Computed values

crystal & space group & case & functional & lowest direct Eg^QP (G0W0 from r2SCAN) [eV] & difference between the direct and fundamental band gaps (G0W0 from r2SCAN) [eV] & observed \\
\hline
LaKSiSe4 & P2_1, #4 & start: r²SCAN & G0W0@r2SCAN & 3.76 & 0.10 & - \\
Cs2TeI4 & P4/mmm & start: r²SCAN & G0W0@r2SCAN & 2.89 & 0.03 & - \\
CsRbPdC2 & P3m1 & start: r²SCAN & G0W0@r2SCAN & 2.77 & 0.00 & - \\
CsAlH5As3O12 & Cc & - & G0W0@r2SCAN & 7.26 & 0.00 & - \\
SrCaZr2O6 & P42mc & start: r²SCAN & G0W0@r2SCAN & 6.06 & 0.05 & - \\
BaRbSb & P6_3/mmc, #194 & start: r²SCAN & G0W0@r2SCAN & 1.49 & 0.24 & - \\
CaMg2As2 & P-3m1 & - & G0W0@r2SCAN & 2.87 & 0.37 & - \\
Al2Mg2Se5 & P-3m1, #164 & - & G0W0@r2SCAN & 2.80 & 0.00 & - \\
Ga2SrO4 & P2_1, #4 & start: r²SCAN & G0W0@r2SCAN & 5.74 & 0.00 & - \\
SnSb2Br2 & R-3m, #166 & start: r²SCAN & G0W0@r2SCAN & 1.04 & 0.00 & - \\
SrAl2O4 & P21 & start: r²SCAN & G0W0@r2SCAN & 7.41 & 0.09 & band gap 6.5 eV \\
SnHgF6 & R-3, #148 & start: r²SCAN & G0W0@r2SCAN & 6.20 & 0.00 & - \\
defect chalcopyrite Ga2ZnTe4 & I-4, #82 & - & G0W0@r2SCAN & 2.23 & 0.15 & band gap 1.35 eV (defect chalcopyrite, 298 K, structure assignment uncertain) \\
Sn2OF2 & C2/m & start: r²SCAN & G0W0@r2SCAN & 4.50 & 0.12 & - \\
Na4CaSb2 & R-3m & start: r²SCAN & G0W0@r2SCAN & 1.82 & 0.03 & - \\
NaCs2SbSe4 & I-42m, #121 & - & G0W0@r2SCAN & 3.39 & 0.01 & - \\
NaAsTe2 & C2, #5 & - & G0W0@r2SCAN & 1.44 & 0.29 & - \\
CdTe & - & - & G0W0@r2SCAN & 1.75 & 0.00 & band gap 1.5 eV (zinc blende) \\
WHfBa2O7 & Ama2, #40 & - & G0W0@r2SCAN & 5.05 & 0.01 & - \\
PbF2 & Fm-3m & start: r²SCAN & G0W0@r2SCAN & 7.27 & 0.16 & band gap 5.0 eV (cubic) \\
Si3P2 & Imma, #74 & start: r²SCAN & G0W0@r2SCAN & 1.69 & 0.00 & - \\
NbNaCs2S4 & I-42m, #121 & - & G0W0@r2SCAN & 4.01 & 0.00 & - \\
Ga4GeSiTe2 & I-4, #82 & start: r²SCAN & G0W0@r2SCAN & 1.44 & 0.03 & - \\
Ca5MgP4 & Pmn21 & start: r²SCAN & G0W0@r2SCAN & 2.61 & 0.00 & - \\